formula; symmetry; case; method; remark; result; measured
W6IrPt; P4/mmm; -; DFT (PBEsol); -; calculated band gap 0.00 eV; -
PbNb2O6; R3, rhombohedral; -; MACE-MPA-0 (machine-learned potential); -; formation energy -2.47 eV per atom; -
cubic Heusler Mn3Ga; -; -; MACE-MPA-0 (machine-learned potential); -; volume 12.4 Å³ per atom; -
Si3GeN4SeO; P1, triclinic; under biaxial strain of -0.75% in the (100) plane; r2SCAN meta-GGA; -; electron effective mass 0.68 electron masses; -
ZrTaTi2Si4; Cmmm; -0.5% uniaxial strain along [100]; DFT (PBEsol); -; "density of states within about 0.2 eV of the Fermi level 0.576 states/eV per atom; energy relative to the unstrained cell 0.243 meV/atom; uniaxial stress, positive in tension -0.762 GPa"; -
Re3B; Cmcm, orthorhombic; uniaxial [010] strain of +2%; DFT (PBE); -; calculated band gap 0.00 eV; unstrained Re3B (Cmcm): band gap = 0 eV (a metal, no gap)
HfWN2; P-6m2, hexagonal; -; PET-OMat-S (machine-learned potential); -; "elastic constant C44 171.5 GPa; Poisson's ratio (Hill average) 0.243; longitudinal speed of sound in a polycrystal 6.171 km/s; transverse speed of sound in a polycrystal 3.595 km/s; elastic Debye temperature 533.6 K"; -
ReSSe; P63mc; -; PBE+D3(BJ); -; "density of states within about 0.2 eV of the Fermi level 0.721 states/eV per atom; shear modulus (Hill average) 33.64 GPa; Young's modulus (Hill average) 83.96 GPa; elastic constant C11 143.9 GPa; elastic constant C12 9.95 GPa; elastic constant C13 36.55 GPa"; -
Ca2YNbO6; Cc, monoclinic; -; DFT (PBE); doubtful; hole mass (harmonic mean over directions) 4.208 m_e; -
BiGaN2; R-3m; -; DFT (PBE); -; "density 9.539 g/cm³; mean distance to the nearest neighbour 2.304 Å; lattice constant a 3.336 Å; lattice constant c 16.62 Å; mean distance from the Bi site to its 6 nearest neighbours 2.538 Å"; -
Ca2TiSnO6; P4/mmm; at 12 GPa; GLLB-SC; doubtful; electron effective mass 0.79 electron masses; -
HgTi3; Pm-3m, cubic; -; DFT (PBE); doubtful: it includes the strain energy of another functional's geometry; formation energy 0.00 eV per atom; -